First-principles data

Within r2SCAN+rVV10, K3C4S in P3m1 is found to have a volume of 24.1 Å³/atom.
Within r2SCAN+U, cobalt dioxide (CoO2) in Pnnm is found to have a volume of 8.3 Å³/atom. Experiment gives CoO2 (Cm) a volume of 10.12 Å³/atom (diffraction).